Simulation summary

- Ti2HfCN2 (I4/mmm), (110) surface plane, 4.4 Å film: DFT-PBEsol calculated band gap E_g 0.00 eV
- SnGe2SeTe2 (Cm), (010) surface, 4.2 Å film: DFT (LDA) calculated band gap E_g 0.57 eV
- CdCl2-type NiCl2 (R-3m), sheet, 1 layer: PBE+D3(BJ) calculated band gap E_g 1.18 eV [measured: bulk NiCl2 (R-3m): band gap 4.7 eV (single crystal, 100 K, photoconductivity)]
- CoNiCuPd (Pmm2): DFT-r2SCAN calculated band gap E_g 0.00 eV
- Au2O3 (gold sesquioxide) (Fdd2): DFT-r2SCAN calculated band gap E_g 1.23 eV
- LaY5Nb2O14 (C2/m): HSE06@PBE calculated band gap E_g 4.90 eV
- Al2TaNbO8 (Cm): DFT-HSE06 calculated band gap E_g 5.16 eV
- ordered In0.6Al0.4P0.4As0.6 (Cm): HSE06@PBE calculated band gap E_g 1.54 eV
- RhAl (rhodium aluminide), slab model of the (110) surface, about 8 Å thick, with Ti for the outermost Al: DFT (LDA) calculated band gap E_g 0.00 eV
- chalcopyrite ZnGeAs2 (I-42d): DFT-PBE calculated band gap E_g 0.38 eV [measured: band gap 1.15 eV (chalcopyrite, 300 K)]
- Ba2TiSnO6 (P4/mmm): DFT-HSE06 (remark: doubtful: the step to a band edge, which was taken from another method's bands, may not hold here) calculated band gap E_g 4.07 eV
- CoPtAgAl (F-43m), (110) surface plane, 6.4 Å film: DFT-r2SCAN calculated band gap E_g 0.00 eV